First-principles data

* C₂Li₂MgO₆ (P3̄): PBE0 theoretical band gap Eg 7.36 eV
* EuMg(CO3)2 (R-3): r2SCAN cell volume per atom 11.4 Å³ per atom
* H₆LiMgMn (I4̄m2): r2SCAN density ρ 2.19 g/cm³, energy relative to competing phases 86 meV atom⁻¹, cohesive energy of the solid 2.43 eV/atom
* high-temperature hexagonal Cl₃CsCu: PBE cell volume per atom 28.2 Å³ per atom; vs measured: Cl3CsCu (P6122): volume 26.94 Å³/atom (diffraction)
* ThCr2Si2-type LaCo2Si2 (I4/mmm): r2SCAN density ρ 6.41 g/cm³, energy relative to competing phases -67 meV atom⁻¹, cohesive energy of the solid 5.20 eV/atom, total density of states (TDOS) at EF 0.58 per eV per atom
* CuAu-ordered CuGaS₂ (P4̄m2): r2SCAN cell volume per atom 18.6 Å³ per atom; vs measured: CuGaS2 (I-42d): volume 18.72 Å³/atom (diffraction)
* EuLi₂Se₄Si (I4̄2m): r2SCAN ΔHf -1.37 eV/atom
* Br₃Mn (Fddd): r2SCAN+rVV10 net magnetization 0.00 μB per atom
* PS₂Si (P2/m): r2SCAN+rVV10 density ρ 2.30 g/cm³, energy relative to competing phases 59 meV atom⁻¹, cohesive energy of the solid 4.13 eV/atom
* Cs2CaSnCl6 (Fm-3m): r2SCAN+rVV10 density ρ 3.25 g/cm³, energy relative to competing phases 30 meV atom⁻¹, cohesive energy of the solid 3.69 eV/atom
* As₂Mg₅Te₂ (P3̄m1): r2SCAN+rVV10 ΔHf -0.87 eV/atom
* Cs₂O₄W (Pnma): HSE06 net magnetization 0.00 μB per atom
* I₃KNb (C2/m): r2SCAN+rVV10 maximum on-site magnetic moment 1.43 Bohr magnetons, magnetic polarization J 0.00 T, energy advantage of parallel spin alignment over the best alternative arrangement -159 meV per magnetic atom
* PdRb₂S₂ (Immm): optB86b-vdW density ρ 4.38 g/cm³, energy relative to competing phases -68 meV atom⁻¹
* Bi₃Sm (Pm3̄m), compare: mixture: LDA (remark: 4f levels left out) V0 (LDA) 28.57 Å³ per atom, E_f (LDA) -0.463 eV/atom
* Cu3SnS4 (Pmn21): PBE cell volume per atom 19.8 Å³ per atom
* ReO3-type CaF₆Zr: PBE cell volume per atom 19.9 Å³ per atom
* BaI2 (Fm-3m): HSE06 theoretical band gap Eg 4.48 eV
* Al₄EuLu₃ (I4/mmm): r2SCAN maximum on-site magnetic moment 6.83 Bohr magnetons, magnetic polarization J 0.00 T, abs(P(EF)) 0.0 %, energy advantage of parallel spin alignment over the best alternative arrangement -30 meV per magnetic atom
* Ce₃O₁₂Y₄ (P1̄), without spin polarization: r2SCAN cell volume per atom 14.4 Å³ per atom
* Mg₃Se₂Te (P3m1): HSEsol theoretical minimum direct band gap 2.44 eV, density ρ 3.53 g/cm³, energy relative to competing phases 43 meV atom⁻¹
* CaF₆Mn (R3̄): r2SCAN+U cell volume per atom 13.8 Å³ per atom
* TlPd2Se3 (P-3m1): r2SCAN+rVV10 density ρ 8.04 g/cm³, energy relative to competing phases -59 meV atom⁻¹, cohesive energy of the solid 3.67 eV/atom
* BeMoN₄Zn₂ (I4̄): G0W0 with the Bethe-Salpeter equation (from r2SCAN) (remark: estimated for the indirect exciton, with the direct one at 3.18 eV) theoretical G0W0+BSE optical gap 2.84 eV